Benchmark for Rb4Zr3Se14 (C2/c)

Volume
- measured: 29.84 Å³/atom (153 K, diffraction)
- calculated, r²SCAN+rVV10: 30.61 Å³/atom